Calculations on Mn2GeO5 in C2/c, no. 15 with r2SCAN+U yield a cell volume per atom of 12 Å³ per atom.
Calculations on FeInHf2O6 in P6/mmm, no. 191 with r2SCAN+U yield a cell volume per atom of 17 Å³ per atom.
Calculations on MoGe in Cmcm (no spin) with r2SCAN+rVV10 yield a cell volume per atom of 15 Å³ per atom.
Calculations on Nb5Ru4B in P2/m, no. 10 with DFT-r2SCAN yield a cell volume per atom of 15 Å³ per atom.
With DFT-r2SCAN, we obtain for Sc3CrC2N2 in P63/mmc a cell volume per atom of 11 Å³ per atom.
With r2SCAN+rVV10, we obtain for PbSnI3 in P-3m1, no. 164 a cell volume per atom of 44 Å³ per atom.
With DFT-r2SCAN, we obtain for PrCo3Cu2 in P6/mmm, no. 191 a cell volume per atom of 15 Å³ per atom.
In experiments on Cr3S4 (C2/m), the volume is 15.71 Å³/atom (diffraction). With DFT-r2SCAN, we obtain for brezinaite (Cr3S4) a cell volume per atom of 17 Å³ per atom.
In the lab, Ba5Ta4O15 (P-3m1) shows a volume of 14.29 Å³/atom (298 K, diffraction). Calculations on Ba5Ta4O15 in P-3m1, no. 164 with DFT-r2SCAN yield a cell volume per atom of 14 Å³ per atom.
Calculations on Li2GeIrO6 in Pnn2, no. 34 with DFT-r2SCAN yield a cell volume per atom of 10 Å³ per atom.
Calculations on Mn4Ir3Al4 in I4mm, no. 107 with DFT-r2SCAN yield a cell volume per atom of 15 Å³ per atom.
With DFT-r2SCAN, we obtain for SrCa2Fe2O5Cl2 in I4/mmm, no. 139 a cell volume per atom of 15 Å³ per atom.
With DFT-r2SCAN, we obtain for Tl4TiO4 in P21/c a cell volume per atom of 24 Å³ per atom.
With r2SCAN+rVV10, we obtain for SrSn2 in P-3m1, no. 164 a cell volume per atom of 33 Å³ per atom.
Experiment gives LiInS2 (Pna21) a volume of 22.43 Å³/atom (diffraction). With r2SCAN+rVV10, we obtain for lithium indium disulfide in Pnnm, no. 58 a cell volume per atom of 19 Å³ per atom.
Calculations on KSr7Ti5V3N16 in P4mm, no. 99 with DFT-r2SCAN yield a cell volume per atom of 14 Å³ per atom.
Calculations on KNiO2 in C2/c with r2SCAN+U yield a cell volume per atom of 18 Å³ per atom.
Calculations on ZnBe4Te5 in C2, no. 5 with r2SCAN+rVV10 yield a cell volume per atom of 23 Å³ per atom.
Calculations on Ti3Mn2CuO in Fd-3m, no. 227 with DFT-r2SCAN yield a cell volume per atom of 13 Å³ per atom.
Calculations on CuCdNb4Br4F24 in P-1 with rev-vdW-DF2 yield a cell volume per atom of 17 Å³ per atom.
With r2SCAN+rVV10, we obtain for Cu5TeS4 in I-4, no. 82 a cell volume per atom of 18 Å³ per atom.
With DFT-r2SCAN, we obtain for NiTh4N4 in P4/nmm a cell volume per atom of 17 Å³ per atom.
Calculations on Sc2WTe5 in P-1, no. 2 with r2SCAN+rVV10 yield a cell volume per atom of 29 Å³ per atom.
With DFT-r2SCAN, we obtain for Y10TiB16O3 in P-3m1, no. 164 a cell volume per atom of 12 Å³ per atom.